{"compound": "wurtzite CdS", "space_group": "P63mc", "system": "(11-20) surface, 4.2 Å film", "method": "DFT-PBEsol", "VBM depth below vacuum [eV]": 6.24, "experiment": "CdS (P63mc): ionisation energy 7.21 eV"}
{"compound": "bismuth molybdenum nitride (BiMoN3)", "system": "C_N (1-fold site) in a sheet, 16.7% C doping", "method": "DFT-PBEsol", "remark": "doubtful", "work function φ [eV]": 7.60}
{"compound": "CoNi2Cu", "space_group": "P4mm", "method": "PET-OMat-S (machine-learned potential)", "isotropic shear modulus μ (Hill approximation) [GPa]": 79.87, "polycrystalline Young's modulus (Hill) [GPa]": 209.2, "elastic stiffness coefficient c11 [GPa]": 324.5, "elastic stiffness coefficient c12 [GPa]": 82.59, "elastic stiffness coefficient c13 [GPa]": 149.1, "elastic stiffness coefficient c33 [GPa]": 241.8}
{"compound": "face-centered cubic zirconium", "method": "PET-MAD-S 1.6 (machine-learned potential)", "V/N [Å^3/atom]": 23.6, "experiment": "Zr (Im-3m): volume 23.72 Å³/atom (diffraction)"}
{"compound": "AuGaTe2", "space_group": "P3m1", "system": "(11-20) surface, 8.8 Å film", "method": "PET-OMat-S (machine-learned potential)", "surface energy σ [J m-2]": 0.07}
{"compound": "rock-salt magnesium monosulfide", "space_group": "Fm-3m, cubic", "system": "Mg_i^0, supercell size: 54 atoms", "method": "DFT-r2SCAN", "remark": "doubtful: the moment doesn't fit the electron count, so bands are partly filled on this k-mesh", "total magnetization of the cell [μB]": 1.25, "largest local spin magnetic moment μ_spin [μB]": 0.048}
{"compound": "tin monophosphide (SnP)", "system": "slab model of the (100) surface, ≈12 Å thick, Sn → Ge substitution at the outermost Sn sites", "method": "rev-vdW-DF2", "remark": "doubtful", "DOS near EF (about ±0.2 eV) [states/eV per atom]": 0.301}
{"compound": "CdI2-type platinum(IV) selenide", "system": "2D sheet, thickness of 3 layers", "method": "DFT-PBEsol", "remark": "doubtful", "DOS near EF (about ±0.2 eV) [states/eV per atom]": 0.170}